Formula; Space group; Case; Method; Remark; Result; measured
PAs3Te6; P21/m; -; optPBE-vdW; -; calculated band gap Eg 0.00 eV; -
triclinic CaMn2NbO6; P1, triclinic; -; GGA-PBEsol; -; magnetic moment per atom 0.10 μ_B/atom; -
Cd4ZnO5; R3m; at 2 GPa; HSE; -; "calculated smallest valence-to-conduction band gap at the same k-point 1.064 eV; median photon energy of the optical transitions 5.030 eV"; Cd0.8Zn0.2O (alloy, Fm-3m): optical gap 2.52 eV (film, Optical gap)
Ta5Fe; Cmmm; spins ferromagnetic; r²SCAN; -; formation energy 0.05 eV/atom; -
rhombohedral Ti2PtNiSi2; R3m, rhombohedral; uniaxially strained by +1.2% along [11-20]; HSE; -; "energy at which optical absorption first reaches 10 per micrometre 1.963 eV; reflectance (589 nm) 50.80 %; index of refraction n for 589 nm light 5.780; optical constant k at λ = 589 nm 1.014; index of refraction n for 193 nm light 1.915; optical constant k at λ = 193 nm 2.197"; -
Ba2IrScO6; Fm-3m; -; BLYP; -; magnetic moment per atom 0.19 μ_B/atom; -
orthorhombic ScPtNiCu; Pmmm, orthorhombic; -; GGA-PBEsol; -; lowest zone-center optical phonon frequency (negative if imaginary) 146.9 1/cm; -
monoclinic TaNb3As4Se4; C2, monoclinic; -; HSE; -; calculated band gap Eg 0.00 eV; -
trigonal BaCuTeO6; P-31m, trigonal; -; GGA-PBEsol; -; formation energy -1.14 eV/atom; -
In4SeS; R-3m; at 2 GPa; AM05; -; DOS near EF (about ±0.4 eV) 0.346 states/eV per atom; -
orthorhombic Sn5S3Se2; Immm, orthorhombic; -; GGA-PBEsol; without LO-TO splitting; maximum zone-center phonon frequency (no LO-TO splitting) 206 1/cm; -
SnReSSe3; Pm; -; optB88-vdW; doubtful: it includes the strain energy of another functional's geometry; formation energy -0.24 eV/atom; -
monoclinic Nb2TiSe6; C2/m, monoclinic; -; rVV10; -; cell volume per atom 23.2 Å^3/atom; -
orthorhombic perovskite MgGeO3; -; -; MACE-MPA-0+D3(BJ) (machine-learned potential); -; "G_VRH 119.0 GPa; isotropic Young's modulus in the Voigt–Reuss–Hill (VRH) scheme 297.2 GPa; ΔE relative to P4mm -208.1 meV atom⁻¹; ν (Hill average) 0.249; longitudinal wave velocity of the polycrystalline aggregate 8.305 km/s; vt (polycrystal) 4.800 km/s"; MgGeO3 (ilmenite structure, R-3): longitudinal speed of sound 7.97 km/s (polycrystal), transverse speed of sound 4.21 km/s (polycrystal)
orthorhombic Ca2CdO3; Immm, orthorhombic; -; TM; -; CBM effective mass 0.32 mₑ; -
hcp Al; P63/mmc; +1.6% uniaxial strain along [0001], other dimensions held; HSE; -; "DOS near EF (about ±0.2 eV) 0.370 states/eV per atom; mean carrier speed at the Fermi energy 16.96 10⁵ m/s"; -
monoclinic Al4SiO8; C2/m, monoclinic; -; PET-OMat-S+D3(BJ) (machine-learned potential); -; cell volume per atom 9.6 Å^3/atom; -
tetragonal Mo2Ni; I4/mcm, tetragonal; -; PET-OMat-S (machine-learned potential); -; cell volume per atom 14.1 Å^3/atom; -
CaTiF6; Fm-3m; +1% biaxial strain in the (001) plane; r²SCAN; doubtful; CBM effective mass 5.28 mₑ; -
SrTa2O6; P4/mmm; +2% biaxial strain in the (001) plane; MN12-L; doubtful; mh* (harmonic average over directions) 1.696 mₑ; -
cubic BaTiO3; -; -; LDA; -; calculated smallest valence-to-conduction band gap at the same k-point 1.833 eV; band gap 3.41 eV (thermal gap from high-temperature equilibrium conductivity (above 600 C), conductivity minimum vs PO2)
In4AgAl3; P4/mmm; -; HSEsol+SOC; -; DOS near EF (about ±0.2 eV) 0.356 states/eV per atom; -
monoclinic BeCdHgSe3; Cm, monoclinic; -; GLLB-SC; -; calculated smallest valence-to-conduction band gap at the same k-point 1.353 eV; -
rhombohedral Sr2AgO2Br; R-3m, rhombohedral; -; HSE06+BSE; -; "Eb (lowest direct exciton) 1.185 eV; first bright exciton energy EX 3.653 eV; energy at which optical absorption first reaches 10 per micrometre 3.754 eV; reflectance (589 nm) 12.35 %; index of refraction n for 589 nm light 2.084"; -
hexagonal MgZrNi; P-62m, hexagonal; -; r²SCAN; without LO-TO splitting; maximum zone-center phonon frequency (no LO-TO splitting) 340 1/cm; -
trigonal FeSb2O6; P-31m, trigonal; -; PBEsol+SOC; -; calculated band gap Eg 0.00 eV; -
orthorhombic WCrFe; Imma, orthorhombic; -; PET-OMat-S (machine-learned potential); -; bulk elastic modulus 240 GPa; -
hexagonal WReS2Se2; P-6m2, hexagonal; -; rev-vdW-DF2; -; DOS near EF (about ±0.2 eV) 0.477 states/eV per atom; -
trigonal VCrGaC; P-3m1, trigonal; -; HSE; -; DOS near EF (about ±0.2 eV) 0.271 states/eV per atom; -
Zr2SnS6; P-3m1; -2.4% biaxial strain in the (0001) plane; rev-vdW-DF2; -; "mh* (harmonic average over directions) 0.375 mₑ; strain energy per atom 13.61 meV atom⁻¹; mean in-plane stress σ∥ (positive = tensile) -4.081 GPa"; -
tetragonal WPt4Ni3; I4/mmm, tetragonal; -; HSE12s; -; calculated band gap Eg 0.00 eV; -
orthorhombic Ti2PdAgGa4; Amm2, orthorhombic; -; GGA-PBEsol; -; DOS near EF (about ±0.2 eV) 0.644 states/eV per atom; -